How well do first-principles methods describe P4O6 (P21/m)?

Cohesive energy. Calculations give 4.75 eV/atom with r2SCAN+rVV10. Measurements give 4393.7 kJ/mol, or 4.5538 eV per atom (enthalpy of atomisation at 298.15 K).

Density. Calculations give 2.46 g/cm³ with r2SCAN+rVV10, 2.49 g/cm³ with r2SCAN+D3(BJ), 2.42 g/cm³ with r2SCAN+D4 and 2.44 g/cm³ with HSE06+D3. Measurements give 2.13 g/cm³ (monoclinic), 2.135 g/cm³ (monoclinic) and 2.14 g/cm³.

Volume. Calculations give 14.94 Å³/atom with HSE06+D3, 15.09 Å³/atom with PET-MAD-S 1.6+D3(BJ) (machine-learned potential), 14.98 Å³/atom with rev-vdW-DF2, 14.87 Å³/atom with r2SCAN+rVV10, 15.09 Å³/atom with r2SCAN+D4 and 14.67 Å³/atom with r2SCAN+D3(BJ). In the lab it is 16.60 Å³/atom (diffraction).

Formation energy. Calculations give -1.626 eV/atom with r2SCAN+rVV10, -1.615 eV/atom with r2SCAN+D4 and -1.567 eV/atom with HSE06+D3. In the lab it is -1640.1 kJ/mol, or -1.6998 eV/atom (formation enthalpy, derived using P4O10 formation enthalpy of -2983.1 kJ/mol) and -1640 kJ/mol, or -1.7 eV/atom (formation enthalpy, 298 K, relative to white phosphorus).